Simulation summary

When zinc-blende AlP is calculated with DFT (PBEsol), the V/N is 20 Å3/atom.
We ran DFT (PBEsol) on an ordered In₀.₅Al₀.₅As₀.₅Sb₀.₅(11-20) slab (P3m1, trigonal) (13.0 Å film) and found that its mean nearest-neighbor separation is 2.542 Å, its separation of the film's two opposite outermost atomic planes is 11.42 Å and its shortest interatomic distance is 2.409 Å.
We ran DFT (PBEsol) on VWN₂ (P-6m2, hexagonal) and found that its DOS within ~0.4 eV of EF is 0.348 states/eV per atom.
We ran HSE06 hybrid DFT on AlGaO₃ (R3c, rhombohedral) and found that its calculated bandgap energy is 5.8 eV. In experiments on AlGaO3 (alloy, R-3c), the band gap is 6.45 eV (film, XPS energy-loss onset).
We ran WC on a neutral missing carbon atom (site 2 of 3) in Hf₂Zr₂C₃ (R3m, rhombohedral) (28-atom cell, from the pure elements) (remark: doubtful: it includes the strain energy of another functional's geometry) and found that its formation energy is 2.1 eV.
When a neutral missing scandium atom in ScAlCS (Pmm2, orthorhombic) (32-atom cell, from the pure elements) is calculated with DFT (PBE), the formation energy is 5.7 eV.
When the (001) surface of CaZnF4 (I41/a) (11.0 Å film) is calculated with DFT-LDA (remark: doubtful: it includes the strain energy of another functional's geometry), the E_surf is 0.7 J/m^2.
We ran WC on a (100) film of SnP (about 12 Å thick) and found that its work function is 4.7 eV.